HSE06 run on TiSn2S3Se3 (P3m1) finished: calculated lowest direct bandgap = 1.064 eV
PBEsol run on Ga2AlPAs2 (P3m1), biaxially strained by +1.5% in the (11-20) plane, cell otherwise fixed finished: hole eff. mass (directional harmonic avg.) = 0.124 mₑ, energy relative to the unstrained structure = 5.476 meV atom⁻¹, mean in-plane normal stress in the tension-positive convention = 2.589 GPa
PBEsol run on MnFeCo6 (P4/mmm), (110) plane strained biaxially by +0.8% (remark: doubtful) finished: a = 3.468 Å, c-axis lattice parameter = 7.003 Å, volumetric mass density = 9.158 g cm⁻³, nearest-neighbor distance averaged over all atoms = 2.437 Å, minimum distance from Co to its nearest neighbors = 2.437 Å, maximum first-shell bond length around cobalt = 2.483 Å
PBE+D3(BJ) run on cinnabar-type mercury selenide (P3221) finished: arithmetic mean of the Voigt and Reuss shear moduli = 14.68 GPa, VRH Young's modulus = 37.79 GPa, single-crystal elastic constant C11 = 45.87 GPa, single-crystal elastic constant C12 = 14.08 GPa, single-crystal elastic constant C13 = 23.91 GPa [expt.: HgSe (F-43m): shear modulus 14.8 GPa (isotropic average of measured elastic constants)]
r2SCAN run on Na3ScF2I4 (I4/mmm) finished: volumetric mass density = 2.509 g cm⁻³, nearest-neighbor distance averaged over all atoms = 2.580 Å, a = 10.35 Å, c-axis lattice parameter = 8.149 Å, mean distance between the iodine site and the 3 closest atoms = 2.995 Å
PBE run on wurtzite SiGe (P63mc) finished: total energy with respect to the Cm structure = 19.29 meV atom⁻¹
LDA run on Sn2ZrGeS4Se4 (C2) (remark: doubtful: it relaxed to a cell whose proportions differ from the given one's by over 8%) finished: volume per atom = 26.4 Å^3/atom
non-SCC DFTB (tight binding) run on low cristobalite (silica), (001) plane strained biaxially by +1.2% finished: volume per atom = 13.9 Å^3/atom [expt.: unstrained SiO2 (P41212): volume 14.40 Å³/atom (338 K, diffraction)]
PBE run on Ge3Si3N8 (C2), (010) plane strained biaxially by +2% finished: calculated lowest direct bandgap = 2.603 eV
LAK run on In2TeO (R-3m) (remark: doubtful: it includes the strain energy of another functional's geometry) finished: heat of formation = -0.50 eV per atom
PET-MAD-S 1.6 (machine-learned potential) run on CdSn2As2 (R-3m) finished: arithmetic mean of the Voigt and Reuss shear moduli = 15.27 GPa, VRH Young's modulus = 41.53 GPa, single-crystal elastic constant C11 = 88.56 GPa, single-crystal elastic constant C12 = 35.11 GPa, single-crystal elastic constant C13 = 33.58 GPa, single-crystal elastic constant C33 = 67.24 GPa
PBE+U run on K2NaFeF6 (Fm-3m) finished: magnetic moment = 0.50 Bohr magnetons per atom
r2SCAN run on AuBiIn (F-43m) finished: D(E) averaged from about 0.2 eV below to about 0.2 eV above E_F = 0.563 states/eV per atom
PBE run on InGaAsBi (Pmm2) finished: heat of formation = -0.08 eV per atom
PBEsol run on Ge2SiC (Pmm2), at a pressure of 7.5 GPa finished: maximum first-shell bond length around silicon = 2.298 Å, dilatation ΔV/V = -6.077 %
PBEsol run on CuAuSn8 (C222) finished: bulk modulus B_0 = 62 GPa
MACE-MPA-0 (machine-learned potential) run on rutile-type palladium(II) fluoride (P42/mnm) finished: volume per atom = 14.6 Å^3/atom [expt.: volume 13.64 Å³/atom (diffraction)]
rev-vdW-DF2 run on YZnTlC2 (P-4m2) finished: volume per atom = 18.9 Å^3/atom
GW (G0W0 from PBE) run on Ga3AlP4 (P-4m2), on the lattice of Ga3AlAs4 finished: calculated lowest direct bandgap = 1.520 eV
HSE06 run on CrCl3 (chromium(III) chloride), two-dimensional (2D) nanosheet, ε_biax = +1% in plane finished: calculated band gap E_g = 4.08 eV
LDA run on Cd2SSe (R-3m) finished: average v_F = 3.596 10⁵ m/s, arithmetic mean of the Voigt and Reuss shear moduli = 35.90 GPa, VRH Young's modulus = 93.81 GPa, single-crystal elastic constant C11 = 125.2 GPa, single-crystal elastic constant C12 = 56.84 GPa, single-crystal elastic constant C13 = 60.32 GPa
rVV10 run on BN (P-6m2), +3% biaxial strain in the (0001) plane finished: energy relative to the unstrained structure = 48.87 meV atom⁻¹, mean in-plane normal stress in the tension-positive convention = 27.02 GPa
PET-OMat-S (machine-learned potential) run on Sr5Si3 (I4/mcm) finished: heat of formation = -0.40 eV per atom [expt.: formation enthalpy -350 kJ/mol (powder, 298 K, Knudsen effusion mass spectrometry and weight loss)]
LDA run on Bi2Te3 (bismuth telluride) (R-3m) finished: calculated band gap E_g = 0.18 eV [expt.: band gap 0.13 eV (tetradymite-type, 300 K)]